With GLLB-SC, we obtain for Na2SiO3 (space group Cmc21) (remark: doubtful) a hole conductivity effective mass (directional harmonic mean) of 3.491 m_0. With PBE, we obtain for a 2D sheet of Cl$_3$Cr$_2$F$_3$ (+0.8% in-plane uniaxial strain perpendicular to the shortest lattice vector) (remark: doubtful) an ionization energy of 6.30 eV. Calculations on ordered W$_{0.5}$Mo$_{0.5}$Te$_2$ (space group P$\bar{6}$m2, no. 187) with r2SCAN+rVV10 yield a lowest zone-center optical phonon frequency (negative if imaginary) of 22.76 cm^-1. Calculations on W4SSe7 (space group P3m1) (+1.6% biaxial strain in the (0001) plane) with rev-vdW-DF2 yield a calculated electronic band gap of 0.58 eV. Calculations on vacancy-ordered double perovskite Cs2SnBr6 (space group Fm-3m) (on the lattice of Cs2SnCl6) with PET-MAD-S 1.6 (machine-learned potential) yield a lowest zone-center optical phonon frequency (negative if imaginary) of 46.50 cm^-1. Calculations on ordered Si$_{0.5}$Sn$_{0.5}$ (space group R$\bar{3}$m, no. 166) with HSE06 yield a calculated lowest direct band-gap energy E$_{dir}$ of 1.125 eV. Calculations on AsCNb$_2$ MAX phase (under biaxial strain of -0.75% in the (0001) plane) with PBEsol yield an average DOS within approximately ±0.2 eV of the Fermi level of 0.374 states/eV per atom, a strain energy per atom of 1.713 meV/atom and an average in-plane stress (tensile positive) of -2.112 GPa. With PBEsol, we obtain for LaFe4P12 (space group Im-3) (-1% biaxial strain in the (001) plane) a strain energy per atom of 3.582 meV/atom and an average in-plane stress (tensile positive) of -4.219 GPa. With HSE06, we obtain for ordered Cd$_{0.5}$Hg$_{0.5}$Te (space group P3m1, no. 156) (at p = 4 GPa) a calculated electronic band gap of 0.68 eV. Calculations on Ge$_6$SiSn$_5$ (space group P3m1, no. 156) (under biaxial strain of -3% in the (11$\bar{2}$0) plane) with GFN1-xTB (tight binding) yield a strain energy per atom of 13.46 meV/atom and an average in-plane stress (tensile positive) of -2.726 GPa. Calculations on RhZr$_2$ (space group I4/mcm, no. 140) (under biaxial strain of -2.25% in the (001) plane) with PET-OMat-S (machine-learned potential) yield a mean atomic volume of 19.9 Å³/atom. Measurements on AlN (F-43m) find a smallest direct gap of 5.93 eV (film, spectroscopic ellipsometry). Calculations on AlN (aluminum nitride) (space group P6$_3$/mmc, no. 194) with HSE06@PBE yield a calculated lowest direct band-gap energy E$_{dir}$ of 6.520 eV.